DFT results

Within DFT-HSE06, Sn₂Be₂AsP₃ (C2) is found to have a formation energy E_f of the most favorable swap defect between two different elements of 1.06 eV.
Within RPBE, the (100) face of CrZr₅Sb₂ (I4/mcm) (remark: on (100), next to Cr and Zr) is found to have a RPBE activation energy for N₂* dissociation of 1.22 eV and a RPBE energy of N₂ fragments coadsorbed on neighboring sites of -2.93 eV.
Within DFT-r2SCAN, NiNb (R3̄m) (remark: the magnetic order is undecided) is found to have a largest atom-resolved magnetic moment of 0.56 Bohr magnetons, a μ_0M_s of 0.11 T, a magnitude of the spin polarization at the Fermi level of 5 % and a FM stabilisation energy against the most favourable competing order of 0.0 meV per magnetic atom.
Measurements on Pb2Lu (I4/mmm) find a volume of 30.03 Å³/atom (diffraction). Pb₂Lu (P6/mmm) was studied in DFT-r2SCAN, where its mean atomic volume equals 28.9 Å^3/atom.
Within DFT-r2SCAN, Mo₁₇MnN₃₆ (Cm) is found to have a heat of formation of -0.36 eV per atom.
Within DFT-r2SCAN, Ni₅Ge (Cmme) is found to have a formation energy E_f of the most favorable swap defect between two different elements of 0.18 eV.
Nd₃Sb₂Se (Immm) was studied in r²SCAN+rVV10, where its density equals 6.89 g/cc, its energy above the convex hull of competing phases equals -2 meV atom⁻¹ and its electronic density of states at the Fermi level N(EF) equals 0.30 per eV per atom.
The (100) face of Sn₇Fe₃ (Im3̄m) was studied in DFT-r2SCAN (remark: on (100), C next to Fe, O to Fe and Sn), where its r2SCAN energy of CO₂ fragments coadsorbed on neighboring sites equals -0.79 eV.
ZnHg₂Te₃ (Cc) was studied in HSE06 with spin-orbit coupling where it matters, at 300 K, where its m*_DOS,h (HSE06) equals 0.56 m₀.
The (131) face of GaHfGe (Cmcm) was studied in DFT-r2SCAN, where its r2SCAN molecular adsorption energy of H₂ equals -0.46 eV.
A neutral O vacancy in Nb₂ScO₆ (P2₁/c) was studied in DFT-r2SCAN, where its vacancy-induced change in total magnetic moment equals -4.97 Bohr magnetons.
Within DFT-r2SCAN, TlPd₃ (Pm3̄m) is found to have a density of 13.12 g/cc, an energy above the convex hull of competing phases of 35 meV atom⁻¹, an E_coh per atom of 3.81 eV per atom and an electronic density of states at the Fermi level N(EF) of 0.86 per eV per atom.
MgGa2Te4 (P-3m1) was studied in r²SCAN+rVV10, where its mean atomic volume equals 30.7 Å^3/atom.
Within DFT-r2SCAN, Co₃P (I4̄) is found to have a heat of formation of -0.26 eV per atom.
Experiment gives Cu2S (P43212) a density of 5.93 g/cm³ (tetragonal, quenched high-pressure form, specific gravity). Experiment gives Cu2S (monoclinic low chalcocite, P21/c) a smallest direct gap of 1.28 eV (nanostructure, film, UV-visible reflectance). Within DFT-HSE06, tetragonal chalcocite (Cu₂S) is found to have a calculated minimum direct energy gap of 1.56 eV, a density of 5.83 g/cc and an energy above the convex hull of competing phases of 20 meV atom⁻¹.
Within DFT-r2SCAN, an isolated Ni impurity in GaTi₆C (R3̄) is found to have an enthalpy of solution of Ni of -0.11 eV, an enthalpy of dissolution per Ni atom at saturation of 0.73 eV and a ΔV_rel(Ni) of -3.4 Å3.
Within r²SCAN+rVV10, the (310) surface of CdCN2 (I-42d) is found to have a surface energy σ of 0.60 J/m².
Within r²SCAN+U with independent particles and HSE06's gap, at 589 nm, Ba5Y8Mn4O21 (I4/m) (gap: HSE06, wavelength: 589, thickness: 500) is found to have a n at 589 nm (for ħω < direct Eg) of 2.04 and a double refraction at 589 nm (if that is longer than the direct-gap wavelength) of 0.029.
Within r²SCAN+rVV10, ordered Cd₀.₄Zn₀.₆S (R3m) is found to have a mean atomic volume of 21.5 Å^3/atom.
Sn₈Cd₄Be₃TiP₁₆ (I4̄) was studied in DFT-r2SCAN, where its density equals 4.41 g/cc, its energy above the convex hull of competing phases equals 82 meV atom⁻¹ and its E_coh per atom equals 3.35 eV per atom.
Within DFT-r2SCAN, Ag₃Sb (Pmmn) is found to have a modulus of rigidity of 19 GPa and a Young modulus of 54 GPa.
Ag₂Ba₂Te₃ (C2/m) was studied in DFT-r2SCAN, where its bulk modulus B equals 35 GPa.
ScAl3N4 (Cm) was studied in a fit to the RPA's screening (on r²SCAN's bands), where its inverse screening length equals 1.38 Å⁻¹.
Nb₂Te₂S (P2₁/m) was studied in r²SCAN+rVV10, where its heat of formation equals -0.80 eV per atom.
Within DFT-r2SCAN, Sr15Sc32SnO64 (Fmm2) is found to have a heat of formation of -3.58 eV per atom.
RhSe₂Cl₇ (P2₁/c) was studied in DD-r²SCANH with spin-orbit coupling, where its DD-r2SCANH minimum direct gap minus fundamental gap equals 0.03 eV.
Within the study of doping limits (r²SCAN+rVV10, against HSE06's band edges), ordered In₀.₂₅Al₀.₇₅As (P4̄3m) is found to have an upper limit of the Fermi level under n-type doping, measured down from the CBM of -0.07 eV, a VBM-referenced Fermi energy at the hole-doping limit of -0.27 eV and a lower of the n-type and p-type doping limits of -0.27 eV.
Within DFT-r2SCAN, alpha-Ga₄GeO₈ (C2/m) is found to have a CB to CB+1 separation ΔE at the CBM k-point of 2.89 eV, a minimum energy spacing between the highest and second-highest valence bands near the band edge of 0.22 eV, a hole effective mass in the lightest direction of 3.39 m₀, a mh* along the heaviest direction of 22.85 m₀, a depth of the highest opposite-spin valence state below the valence band maximum of 0.00 eV and a vertical energy spacing from the valence band edge to the next band below of 0.62 eV.
TlBS₂ (R3̄m) was studied in G0W0 with spin-orbit coupling, where its calculated band gap Eg equals 2.68 eV.
Ag16ZnBe7Si8Te32 (I-4) was studied in HSEsol, where its heat of formation equals -0.24 eV per atom.
Within DFT-PBEsol, epsilon-Ag3Sn (Pmmn) is found to have a net magnetization of 0.00 Bohr magnetons per atom.
Ga₂Mg₆La (P4/mmm) was studied in DFT-r2SCAN, where its mean atomic volume equals 22.8 Å^3/atom.